Calculated properties

HfZrTi2N4 (Pmmm) (+0.8% biaxial strain in the (010) plane) was studied in MACE-MPA-0 (machine-learned potential), where its volume per atom equals 11.1 A^3/atom.
TlInVO4 (P-3m1) was studied in PBE+U, where its magnetization M equals 0.00 μB/atom.
cubic KNbO3 (-2% biaxial strain in the (001) plane) was studied in PBE, where its volume per atom equals 12.7 A^3/atom. Measurements on unstrained KNbO3 (P4mm) find a volume of 12.98 Å³/atom (diffraction).
Within PBE, NiCuAl (Cm) (-2.4% uniaxial strain along [001]) is found to have a longest Ni–X distance (X = first-shell neighbor) of 2.712 Å and an avg. transverse strain εT of 0.880 %.